DFT results

cristobalite O2Si (P41212, No. 92) / DFT-r2SCAN / ratio of bulk modulus to shear modulus: 0.35 / v_l: 5.56 km s⁻¹ / shear wave velocity: 4.28 km s⁻¹ / mean acoustic wave velocity: 4.58 km s⁻¹ / Debye temperature T_D: 561 K / theoretical minimum κ_L: 1.3 W m⁻¹ K⁻¹ [observed: Debye temperature = 475 K (α-cristobalite, calorimetric, low-temperature limit, approximate); O2Si (C2/c): mean speed of sound = 5.042 km/s (measured elastic constants); O2Si (amorphous): transverse speed of sound = 3.76 km/s; O2Si (quartz, P3121): longitudinal speed of sound = 5740 m/s, or 5.74 km/s (piezoelectric transducer plate)]